Compound & Space group & Case & Method & Remark & Result & experiment \\
\hline
PtSn2 & Fm-3m & on the lattice of PtAl2 & r2SCAN & - & electron-phonon interaction constant lambda 0.308; electron mean free path (EMFP) at 300 K 17.70 nm & - \\
fluorite-type PtAl2 & Fm-3m & - & PBEsol & - & electron-phonon interaction constant lambda 0.404; electron mean free path (EMFP) at 300 K 13.45 nm & - \\
ordered Ta₀.₅Nb₀.₅W & F4̄3m & - & PBEsol & doubtful & electron-phonon interaction constant lambda 0.390 & - \\
B2 ScAl & Pm-3m & - & PBEsol & - & electron-phonon interaction constant lambda 0.171; electron mean free path (EMFP) at 300 K 12.86 nm & - \\
Ti & Fm-3m & - & r2SCAN & - & electron-phonon interaction constant lambda 1.123; electron mean free path (EMFP) at 300 K 1.703 nm & Ti (hcp, P63/mmc): electron–phonon coupling constant = 0.38 \\
fcc iridium & Fm3̄m & [001]–[110] shear strain: +3.6% & r2SCAN & - & electron-phonon interaction constant lambda 0.450; electron mean free path (EMFP) at 300 K 8.131 nm & unstrained Ir (Fm-3m): electron–phonon coupling constant = 0.34 (by McMillan's formula, inverted McMillan formula from Tc and the Debye temperature) \\
Pt & Fm-3m & at 20 GPa & PBEsol & - & electron-phonon interaction constant lambda 0.453; electron mean free path (EMFP) at 300 K 7.564 nm & Pt (Fm-3m) at ambient pressure: electron–phonon coupling constant = 0.6 (empirical, from tunnelling, Tc and specific heat) \\
B19 WIr & - & (001) plane strained biaxially by +0.75% & PBEsol & - & electron-phonon interaction constant lambda 0.449; electron mean free path (EMFP) at 300 K 8.217 nm & - \\